DFT results

| compound | space group | system | method | remark | result | experimental value |
|---|---|---|---|---|---|---|
| Hf3ScTe8 | C2/m, no. 12 | neutral Sc self-interstitial, vs. pure elements, 24 atoms/cell | HSE06+D3(BJ) | doubtful: it includes the strain energy of another functional's geometry | formation energy -3.33 eV | - |
| PdBaSi(001) surface | P213, no. 198 | film thickness 13.3 Å | r2SCAN meta-GGA | - | work function Φ 2.89 eV | - |
| Sn2CaRb2Se4(100) surface | C2/m, no. 12 | film thickness 7.7 Å | LAK | - | conduction band minimum below the vacuum level 2.86 eV | - |
| BiPtLa | P63mc, no. 186 | neutral vacancy on the Pt sublattice, 54 atoms/cell | DFT (PBEsol) | doubtful | electronic density of states near the Fermi level (within about 0.4 eV) 0.254 states/eV per atom | - |
| Ca3CrN3 | Cmcm | neutral N vacancy (site 2 of 2), 28-atom cell | r2SCAN meta-GGA | - | electronic density of states near the Fermi level (within about 0.4 eV) 0.217 states/eV per atom; spin polarization near the Fermi level 37.33 %; net μ_spin per cell 4.927 μ_B | - |
| Au3Cu | Pm-3m | - | HISS | - | electronic density of states near the Fermi level (within about 0.4 eV) 0.232 states/eV per atom | - |
| YbBr2(010) surface | Pbca, no. 61 | film thickness 13.5 Å | HISS | - | calculated bandgap energy 3.91 eV | - |
| Cu3YLa2O6(110) surface | C2/m, no. 12 | film thickness 7.2 Å | DFT (PBEsol) | - | specific surface energy 0.71 J m⁻² | - |
| CuCNS | P63mc | - | DFT (PBEsol) | - | length of lattice vector a 3.762 Å; unit-cell edge length c 10.86 Å | a = 3.85, c = 10.938 Å |
| hexagonal perovskite Ta4Ba5O15 | - | Na at the Ba position (site 1 of 3), substituted fraction x = 1/5 | r2SCAN meta-GGA | doubtful | net μ_spin per cell 0.998 μ_B | - |
| In5Ir(100) surface | I4/mcm, no. 140 | film thickness 3.5 Å | DFT (PBEsol) | - | electronic density of states near the Fermi level (within about 0.2 eV) 0.430 states/eV per atom | - |
| β-AuTi3 | Pm-3n, no. 223 | Pb at the Au position, substituted fraction x = 1/8 | OFR2 | - | electronic density of states near the Fermi level (within about 0.4 eV) 1.033 states/eV per atom | - |
| In2Ir3Sc2 | Cm, no. 8 | - | DFT (PBEsol) | - | electronic density of states near the Fermi level (within about 0.4 eV) 0.572 states/eV per atom | - |
| TaZr3S8 | R-3m, no. 166 | - | EV93 | - | electronic density of states near the Fermi level (within about 0.4 eV) 0.334 states/eV per atom | - |
| Al2CuLiSe4 | I-42m, no. 121 | neutral vacancy on the Li sublattice, 32 atoms/cell | HSE06 hybrid DFT | - | calculated largest energy gap near the Fermi level 2.065 eV; calculated occupied-unoccupied gap 0.000 eV; highest spin moment of any atom 0.145 μ_B | - |
| Ge3Si13 | Pmm2 | Bi substituting for Ge (site 3 of 3), 16.7% Bi | optB88-vdW | - | calculated largest energy gap near the Fermi level 0.287 eV; calculated occupied-unoccupied gap 0.000 eV | - |
| RhAl8 | I4/mmm | (101) surface, 10.7 Å film | HSEsol | doubtful: it includes the strain energy of another functional's geometry | specific surface energy 1.17 J m⁻² | - |
| In2Si2O7 | C2/m, no. 12 | B at the Si position, substituted fraction x = 1/8 | HSE06 hybrid DFT | - | substitution energy 4.37 eV | - |
| ordered Cd0.25Hg0.5Zn0.25Te | P-4m2, no. 115 | Ga at the Cd position, substituted fraction x = 1/4 | DFT (PBEsol) | - | calculated occupied-unoccupied gap 0.000 eV | - |
| Tl5F3Br2 | C2/m | (010) surface, 8.6 Å film | r2SCAN meta-GGA | - | specific surface energy 0.10 J m⁻² | - |
| ordered In0.75Al0.25As | R-3m, no. 166 | - | HSEsol | - | electronic density of states near the Fermi level (within about 0.4 eV) 0.401 states/eV per atom | - |
| SnCd7S2Se6 | P1, no. 1 | neutral vacancy on the Cd sublattice (site 5 of 7), 32 atoms/cell | vdW-DF2 | - | calculated occupied-unoccupied gap 0.000 eV | - |
| Ru2MgGe2(100) surface | I4/mmm, no. 139 | film thickness 6.3 Å | HSE06 hybrid DFT | doubtful | work function Φ 4.48 eV | - |
| Nb2CSe2 | - | N at the C position in a sheet, substituted fraction x = 1/9 | SG4 | doubtful: it includes the strain energy of another functional's geometry | substitution energy -0.92 eV | - |